DFT results

| Crystal | Space group | Case | experimental value | Functional | Result |
|---|---|---|---|---|---|
| Ca$_{2}$SnTe$_{3}$ | Immm, No. 71 | - | - | DFT (PBEsol) | bulk modulus 42 GPa |
| Cs$_{2}$ZnCl$_{3}$F$_{2}$ | Amm2, No. 38 | - | - | r2SCAN+SOC | density of states within about 0.4 eV of the Fermi level 1.154 states/eV per atom |
| SiC | Cmmm, No. 65 | +0.8% isotropic strain within the (001) plane | unstrained SiC (R3m): volume = 10.35 Å³/atom (diffraction) | PBEsol+D3(BJ) | volume 14.4 Å³/atom |
| MnCN$_{2}$ | R$\bar{3}$m, No. 166 | - | - | AM05 | largest spin moment on one atom 4.304 μB |